- Ba2Lu2O5 in P4/mmm, no. 123: r2SCAN+SOC mean atomic volume 17.1 Å^3/atom
- Ca2Pd3In in R-3m, no. 166: r2SCAN+D3(BJ)-ATM mean atomic volume 20.0 Å^3/atom
- AlVO4 in Cmcm, no. 63: GGA-PBEsol mean atomic volume 10.8 Å^3/atom
- Hf2Nb2N3 in Imm2, no. 44: AM05 mean atomic volume 12.4 Å^3/atom
- Cu2CdTiS2Se2 in Fmm2: GGA-PBEsol mean atomic volume 21.0 Å^3/atom
- YSn3As4 in Pm-3m, no. 221: DFT-LDA mean atomic volume 23.1 Å^3/atom
- K2NaLiSe2 in P-4m2, no. 115: PET-OMat-S (machine-learned potential) mean atomic volume 27.6 Å^3/atom
- Cu3Au-type Pd3Sn, +1.5% biaxial strain in the (111) plane: PET-OMAD-S (machine-learned potential) mean atomic volume 15.9 Å^3/atom [lab value: unstrained Pd3Sn (Pm-3m): volume = 15.61 Å³/atom (diffraction)]
- Cs2Ga2Bi2O in C2/m, no. 12: SCAN+rVV10 mean atomic volume 31.4 Å^3/atom
- CaMnSn in P4/nmm: r²SCAN mean atomic volume 25.1 Å^3/atom [lab value: volume = 25.16 Å³/atom (diffraction)]
- TaVMoRu in P4mm, no. 99, +1% biaxial strain in the (100) plane: PET-MAD-S 1.6 (machine-learned potential) mean atomic volume 15.3 Å^3/atom
- Hg4BeS4Se in R3m, no. 160: r²SCAN mean atomic volume 24.2 Å^3/atom
- CrRh2 in P63/mmc, no. 194, +2% biaxial strain in the (11-20) plane: GGA-PBEsol mean atomic volume 13.2 Å^3/atom
- SiGe in Fmmm, -1% biaxial strain in the (001) plane: GFN1-xTB (tight binding) mean atomic volume 23.9 Å^3/atom
- HfRuRhGa in F-43m, +1.5% biaxial strain in the (001) plane: HSE mean atomic volume 15.4 Å^3/atom
- SnGe7Si4 in P3m1: HISS mean atomic volume 22.4 Å^3/atom
- In2S2Se in I41md: PET-OMat-S (machine-learned potential) mean atomic volume 32.5 Å^3/atom
- MgCaGe2P4 in I-4: optPBE-vdW mean atomic volume 23.7 Å^3/atom
- NiCu8 in I4/mmm: SOGGA mean atomic volume 11.1 Å^3/atom
- K2TlInBr4 in P2/m, no. 10: MACE-MPA-0 (machine-learned potential) mean atomic volume 38.4 Å^3/atom
- Mg3Cu2Pb in P4/mmm, no. 123: TM mean atomic volume 18.2 Å^3/atom
- Cd2Hg4STe5 in P3m1, no. 156: PET-OMAD-S (machine-learned potential) mean atomic volume 32.9 Å^3/atom
- MoMnFeAl in P4mm, no. 99, +3.6% biaxial strain in the (100) plane: MS1 mean atomic volume 13.2 Å^3/atom
- Mg2LaHgP3 in P63/mmc: optPBE-vdW mean atomic volume 24.6 Å^3/atom
- InSbS3 in Cmc21, no. 36, -2.4% uniaxial strain along [010]: rVV10 mean atomic volume 24.3 Å^3/atom
- LaAu4ZnIn in I-4m2: SevenNet-l3i5 (machine-learned potential) mean atomic volume 20.7 Å^3/atom
- Ti8FeRuPd2 in I4/mmm, no. 139: BEEF-vdW mean atomic volume 15.5 Å^3/atom
- Li2HfP2 in P-3m1, no. 164: GGA-PBEsol mean atomic volume 16.3 Å^3/atom
- perovskite SrFeO3, +3% uniaxial strain along [001]: LDA+U mean atomic volume 11.1 Å^3/atom
- PbCdS2 in Amm2, no. 38: r2SCAN+rVV10+SOC mean atomic volume 23.6 Å^3/atom
- ScAl2N3 in P3m1, no. 156: r²SCAN mean atomic volume 11.7 Å^3/atom
- YScSb2O8 in I-4m2, no. 119: MACE-MPA-0 (machine-learned potential) mean atomic volume 14.3 Å^3/atom